Calculated properties

* yttrium scandium oxide (Y3ScO6) [R3]: r2SCAN+rVV10 heat of formation -3.9 eV atom⁻¹
* Mg3TiNi2 [Fd-3m]: r²SCAN bulk modulus B 86 GPa
* ScCu3Ga2 [P63/mmc]: phonons alone in r2SCAN, at 300 K r2SCAN electron mean free path at 300 K, including any spin-orbit correction 9.8 nm, phonon-limited electrical resistivity at 300 K (r2SCAN, including any spin-orbit correction) 15.58 micro-ohm cm
* SiAs2 [Pnma]: r2SCAN+D4 volume 24 Å³ per atom; vs lab value: SiAs2 (Pa-3): volume 18.21 Å³/atom (diffraction)